Computed values

Ga<sub>5</sub>AlP<sub>6</sub> (No. 156) by DFT (PBEsol) → CBM effective mass 0.31 m₀
cubic perovskite AgNbO<sub>3</sub>, in the NaNbO<sub>3</sub> lattice by GW (G₀W₀@LDA) → calculated bandgap 2.5 eV; vs observed: unstrained AgNbO3 (phase not stated): band gap = 2.86 eV
Sr2NbPbO6 (P4/mmm) by DFT (PBEsol) → calculated bandgap 0.0 eV
zinc-blende Si<sub>0.5</sub>Ge<sub>0.5</sub> (No. 216) by DFT (PBEsol) → K<sub>0</sub> 77 GPa
Na4SnS4 (P-421c) by HSE06@PBE → calculated bandgap 3.0 eV; vs observed: Na4SnS4 (tetragonal, second modification): band gap = 3.25 eV
Mg<sub>2</sub>CdPI<sub>2</sub>Cl (No. 123), [001] axis strained uniaxially by +1% by DFT (PBE) → DOS near E<sub>F</sub> (about ±0.2 eV) 0.100 states/eV per atom, strain energy 0.456 meV atom⁻¹, σ<sub>uniaxial</sub> (tensile > 0) 0.629 GPa
SnSi<sub>2</sub> (No. 139), under biaxial strain of -1.5% in the (110) plane by GFN1-xTB (tight binding) → strain energy 4.714 meV atom⁻¹, average in-plane stress (σ<sub>xx</sub> + σ<sub>yy</sub>)/2 (tensile > 0) -3.766 GPa
SiCO<sub>4</sub> (No. 5), at p = 7.5 GPa by DFT (PBE) → mean atomic volume 11 A^3/atom
W2MnFe (P4/mmm) by DFT (PBE) (remark: doubtful) → average v<sub>F</sub> 2.442 10⁵ m/s
Ti3Nb2N5 (R-3m) by DFT (PBEsol) → formation enthalpy -1.7 eV per atom
PdNiCuAg (No. 8) by DFT (PBE) → formation enthalpy 0.1 eV per atom
RhCo<sub>2</sub>Ni<sub>2</sub>C<sub>2</sub> (No. 55) by DFT (PBE) → calculated k-mesh bandgap (can be wider than the actual bandgap, values under 0.1 eV given as 0) 0.00 eV
PbZnSSe (No. 25) by DFT (PBEsol) → volumetric mass density 6.387 g/cm3, average distance from each atom to its closest neighbor 2.555 Å, unit-cell edge length a 4.082 Å, cell length b 5.489 Å, lattice parameter c 4.451 Å, average Zn-site bond length (4 nearest neighbors) 2.552 Å
La<sub>2</sub>CuIn (No. 123) by MACE-MPA-0 (machine-learned potential) (remark: without LO-TO splitting) → highest phonon wavenumber at q = 0 (without LO–TO splitting) 106 1/cm
ordered Al<sub>0.5</sub>In<sub>0.5</sub>N (No. 123) by HSE06 hybrid DFT → calculated E<sub>g</sub>^dir 3.216 eV; vs observed: Al0.5In0.5N (alloy, wurtzite, P63mc): optical gap = 2.56 eV (film, sputtered on sapphire, degenerate n-type 10^20-10^21 cm-3, Burstein-Moss shifted)
cubic RbPbI<sub>3</sub> by revPBE → K<sub>0</sub> 13 GPa
zinc-blende ZnS (F-43m), +3% biaxial strain in the (001) plane by PBE+D3(BJ) → strain energy 7.959 meV atom⁻¹, average in-plane stress (σ<sub>xx</sub> + σ<sub>yy</sub>)/2 (tensile > 0) 2.395 GPa
ordered GeSe<sub>0.5</sub>Te<sub>0.5</sub> (No. 123), at p = 1.5 GPa by PET-OMat-S (machine-learned potential) → K<sub>0</sub> 55 GPa; vs observed: GeSe0.5Te0.5 (alloy, R3m) at ambient pressure: bulk modulus = 43 GPa (synchrotron powder XRD in a diamond anvil cell)
Mg<sub>3</sub>Ti<sub>2</sub>O<sub>7</sub> (No. 36) by HSE06 hybrid DFT → calculated E<sub>g</sub>^dir 4.458 eV
InGe2SbS5, sheet, +2.4% biaxial strain in its plane by r2SCAN meta-GGA → average distance from each atom to its closest neighbor 2.671 Å, vertical distance between the top and bottom atoms 12.17 Å, shortest S nearest-neighbour distance 2.547 Å, longest S bond length in the first coordination shell 2.913 Å
Li<sub>2</sub>TaSbO<sub>6</sub> (No. 146) by DFT-LDA → mean atomic volume 10 A^3/atom
VNbC<sub>2</sub> (No. 123) by DFT (PBEsol) → mean atomic volume 10 A^3/atom
cubic perovskite KPbBr3 (Pm-3m) by r2SCAN meta-GGA → directionally averaged hole effective mass (harmonic mean) 0.168 m₀, modulus of rigidity (Hill average) 8.32 GPa, VRH Young's modulus 22.11 GPa, elastic constant C<sub>11</sub> 52.44 GPa, elastic constant C<sub>12</sub> 6.20 GPa
NaLiTa<sub>2</sub>S<sub>6</sub> (No. 65) by r2SCAN meta-GGA → formation enthalpy -1.1 eV per atom
Fe<sub>3</sub>Co<sub>2</sub>Ni (No. 164) by r2SCAN meta-GGA (remark: doubtful: it includes the strain energy of another functional's geometry) → formation enthalpy -0.1 eV per atom
pyrochlore Lu<sub>2</sub>Hf<sub>2</sub>O<sub>7</sub> (No. 227) by r2SCAN+rVV10 → K<sub>0</sub> 191 GPa
PtPd<sub>3</sub>Ni<sub>2</sub>Si<sub>3</sub> (No. 38), [100] axis strained uniaxially by +3% by DFT (PBEsol) → DOS near E<sub>F</sub> (about ±0.2 eV) 0.233 states/eV per atom, strain energy 3.323 meV atom⁻¹, σ<sub>uniaxial</sub> (tensile > 0) 3.045 GPa
Cs<sub>2</sub>Y<sub>2</sub>S<sub>3</sub>O (No. 6) by DFT (PBEsol) → CBM effective mass 0.49 m₀
Al3P2As (C2221) by PET-MAD-S 1.6 (machine-learned potential) → mean atomic volume 21 A^3/atom
VSnSe4 (P-3m1), -1.5% uniaxial strain along [11-20] by DFT-LDA → calculated bandgap 0.0 eV
HfZrSe<sub>3</sub>Te (No. 156), under biaxial strain of +0.5% in the (0001) plane by rev-vdW-DF2 → DOS near E<sub>F</sub> (about ±0.2 eV) 0.197 states/eV per atom
TaRuCoAl (No. 99) by DFT (PBEsol) → mean atomic volume 14 A^3/atom